Calculations on the Be2Sn2As3P (30-1) surface (C2) with r²SCAN yield a surface energy of 0.91 J/m².
Calculations on the Sr3CrSe5 (21-30) surface (P63/mcm) with r²SCAN yield a surface energy of 0.55 J/m².
With r²SCAN, we obtain for Sc2GeTe4 (C2/m) a formation energy of -1.00 eV per atom.
With PBEsol, we obtain for Cr5SiB2 (I4/mcm) a formation energy of -0.43 eV per atom.
Calculations on TaCo2Al5 (I4/mmm) with r²SCAN yield a volume of 13.5 Å³ per atom.
With Boltzmann equation in r²SCAN, we obtain for Ga4As3P (P-43m) a ratio of the best direction's lattice thermal conductivity to the worst's at 300 K by the Boltzmann equation in r2SCAN of 1.00, a lattice thermal conductivity in its worst direction at 300 K by the Boltzmann equation in r2SCAN of 38.24 W/(m K), a mean width of the phonons, as a share of their frequency, in r2SCAN at 300 K of 0.6 % and a mean lattice thermal conductivity at 300 K by the Boltzmann equation in r2SCAN of 38.24 W/(m K).
With r²SCAN, we obtain for K2SrCdP2 (Pmc21) a formation energy of -0.73 eV per atom.
With r²SCAN, we obtain for Li2TaNbO6 (R3) a lattice thermal conductivity along a at 300 K by the Boltzmann equation in r2SCAN of 4.42 W/(m K), a lattice thermal conductivity along b at 300 K by the Boltzmann equation in r2SCAN of 4.42 W/(m K), a lattice thermal conductivity along c at 300 K by the Boltzmann equation in r2SCAN of 5.87 W/(m K), a free path beyond which half of the heat is carried at 300 K by the Boltzmann equation in r2SCAN of 20.5 nm, a mean lattice thermal conductivity with one isotope of each element at 300 K by the Boltzmann equation in r2SCAN of 4.92 W/(m K) and a share of the heat-carrying phonons' scattering that is by four-phonon collisions at 300 K by the Boltzmann equation in r2SCAN of 6.6 %.
With r²SCAN, we obtain for K2NiP2 (Cmcm) a shear modulus of 16 GPa and a Young's modulus of 40 GPa.
Calculations on LiNO3 (R-3c) with rev-vdW-DF2 yield a net magnetic moment of 0.00 μB per atom.
Calculations on Ba(N3)2 (P21/m) with HSE06 with spin-orbit coupling yield a theoretical band gap of 5.10 eV.
With HSE06+D3, we obtain for SiSe2 (Fdd2) a volume of 26.2 Å³ per atom. Measurements on SiSe2 (Ibam) find a volume of 28.25 Å³/atom (diffraction).
Calculations on MgS (F-43m) with HSE06 yield a theoretical band gap of 4.59 eV.
With r²SCAN, from the Fermi surface, we obtain for PbTa3S6 (P63/mcm) a mean plasma frequency of 2.28 eV.
Calculations on chalcopyrite BeGeP2 with r²SCAN yield a lattice thermal conductivity in its best direction at 300 K by the Boltzmann equation in r2SCAN of 69.90 W/(m K) and a rise in the lattice thermal conductivity in r2SCAN at 300 K with one isotope of each element of 19.4 %.
With r²SCAN, we obtain for NaNdO2 (I41/amd) (temperature: 300, carriers: electrons, doping: 19) a mobility of electrons at 300 K by AMSET along the second-best axis of 52 cm²/(V s), a share of polar phonons in the pure crystal's scattering of electrons at 300 K of 96 %, a rate at which polar phonons scatter electrons in the pure crystal at 300 K of 67.9 per ps, a mobility with 10¹⁹ electrons per cm³ at 300 K by AMSET of 76 cm²/(V s), a conductivity with 10¹⁹ electrons per cm³ at 300 K by AMSET of 122 S/cm and a peak power factor with electrons at 300 K by AMSET along the best axis of 3.5 μW/(cm K²).
Calculations on BiNiSe (P213) with r²SCAN yield a shear modulus of 46 GPa and a Young's modulus of 118 GPa.
Calculations on Sn4As3 (R-3m) with r²SCAN+rVV10, with independent particles yield a film's extinction coefficient k at 248 nm of 2.04 and a film's refractive index n at 248 nm of 0.98.
Calculations on TaWB (Cmcm) with r²SCAN yield a theoretical band gap of 0.00 eV.
With HSE06 with spin-orbit coupling where it matters, over all directions, we obtain for SrAg2GeS4 (I222) a mean electron effective mass of 0.27 electron masses.
With r²SCAN, we obtain for LiRu2Si (Fm-3m) a bulk modulus of 217 GPa.
With r²SCAN, we obtain for Hf4ZrC4 (C2/m) a resistivity at 300 K of 19.2 μΩ cm.
Calculations on Li2VF6 (P42/mnm) with r²SCAN+U yield a bulk modulus of 57 GPa.
Calculations on Ti3V2Mn3 (Immm) with r²SCAN yield a shear modulus of 71 GPa and a Young's modulus of 173 GPa.